DFT results

r²SCAN+rVV10 predicts that Ti3Nb6Se in Cmcm has a magnetic moment per atom of 0.00 μ_B/atom.

r²SCAN+rVV10 predicts that YbF2 in Fm-3m has a crystal density of 8.35 g/cm³, a cohesive energy Ec of 5.41 eV atom⁻¹ and a total DOS at the Fermi energy of 0.473 per eV per atom. When it is measured, the density is 7.985 g/cm³ (293 K).

HSE06+D3 predicts that AgSbTeSe in R3m has a computed band gap Eg of 0.00 eV.

r²SCAN predicts that Nb3S7 in P-3 has a formation energy from the elements of -1.03 eV atom⁻¹.

r²SCAN+rVV10 predicts that PdICl in R-3 has a crystal density of 5.31 g/cm³, a decomposition energy (negative if stable) of 30 meV atom⁻¹ and a cohesive energy Ec of 2.87 eV atom⁻¹.

PBE gives Li2MgTiO4 in I-4m2 a magnetic moment per atom of 0.00 μ_B/atom.

r²SCAN predicts that KAgF3 in Fd-3m has a volume of 17.6 A^3/atom. Measurements on KAgF3 (Cmmm) find a volume of 16.10 Å³/atom (diffraction).

r²SCAN predicts that SrMg2Bi2 in P-3m1 has a crystal density of 5.75 g/cm³, a decomposition energy (negative if stable) of -106 meV atom⁻¹ and a cohesive energy Ec of 2.71 eV atom⁻¹.

HSE06 predicts that TlAuHfSe3 in Cmcm has a computed band gap Eg of 0.88 eV.

r²SCAN gives Fe2NiN in C2221 a volume of 10.3 A^3/atom.

r²SCAN gives NaRhF6 in R-3 a largest atomic magnetic moment of 1.01 μB, a spontaneous magnetization of 0.21 T and an energy of the lowest non-ferromagnetic order relative to the ferromagnetic state of 0.0 meV per magnetic atom.

HSE06 predicts that CsBiS2 in R-3m has a computed lowest direct bandgap of 2.37 eV. Experiment gives CsBiS2 (β, CsSbS2 type, P21/c) a band gap of 1.43 eV.

r²SCAN gives LiYSn in P-62m a volume of 23.8 A^3/atom.

PBE predicts that NpRhGe in Pnma has a volume of 18.8 A^3/atom.

r²SCAN linear response predicts that RbLiMnTe2 in I-4m2 has an energy width of the spin-wave dispersion from a linear-response (LR) calculation of 33 meV, a θCW (linear response) of -285 K and a spin-wave velocity vsw from linear-response theory of 15.3 km s⁻¹.

PBE predicts that FeSi-type chromium monosilicide has a bulk modulus B of 194 GPa.

HSEsol predicts that Sr2GeSe4 in Ama2 has a computed lowest direct bandgap of 2.70 eV, a crystal density of 4.72 g/cm³ and a decomposition energy (negative if stable) of -18 meV atom⁻¹. In experiments on it, the band gap is 2.0 eV (optical) and the density is 4.66 g/cm³ (orthorhombic, calculated from lattice parameters).

r²SCAN gives U3Ir3In3H2 in P-62m a volume of 18.1 A^3/atom.

PBE predicts that VFe2As in I4/mmm has a volume of 11.9 A^3/atom.

r²SCAN gives IrAsP in P21/c an energy release (−ΔE) on reactive uptake of O2 of 4.90 eV per molecule and a first-step gravimetric O2 capacity of 10.1 %.

PBE gives potassium hexafluoroplatinate(V) in R-3 a magnetic moment per atom of 0.12 μ_B/atom.

r²SCAN predicts that Ca3Ni2Rh7B6 in Cmmm (NSP calculation) has a formation energy from the elements of -0.58 eV atom⁻¹.

r²SCAN gives YPtSi in P213 a crystal density of 8.48 g/cm³, a decomposition energy (negative if stable) of 62 meV atom⁻¹, a cohesive energy Ec of 6.05 eV atom⁻¹ and a total DOS at the Fermi energy of 0.14 per eV per atom.

r²SCAN gives Li3PdH7 in Cm a magnetic moment per atom of 0.00 μ_B/atom.

a learned potential, in random cells that it relaxed and DFT didn't gives Ba2FeSnO6 in I4mm (pair: Fe Sn) a MLIP ordering energy (MLIP-relaxed cells, no DFT relaxation) of -14 meV atom⁻¹.

HSE06 predicts that SiS2OF6 in P1 has a computed lowest direct bandgap of 4.68 eV.

r²SCAN predicts that Cs2HBr in R-3m has a crystal density of 3.53 g/cm³, a decomposition energy (negative if stable) of 20 meV atom⁻¹ and a cohesive energy Ec of 2.38 eV atom⁻¹.

r²SCAN predicts that RaPd2As2 in I4/mmm has a volume of 23.6 A^3/atom.

r²SCAN gives WC-type molybdenum monocarbide a computed band gap Eg of 0.00 eV. Measurements on MoC (NaCl type, Fm-3m) find a band gap of 0 eV (a metal, no gap).

r²SCAN+rVV10 gives Cs2AuBi in Cmme a formation energy from the elements of -0.51 eV atom⁻¹.

r²SCAN gives Be4ReN5 in P21 a magnetic moment per atom of 0.00 μ_B/atom.

PBE gives BiRuBr in P63/m a volume of 29.9 A^3/atom.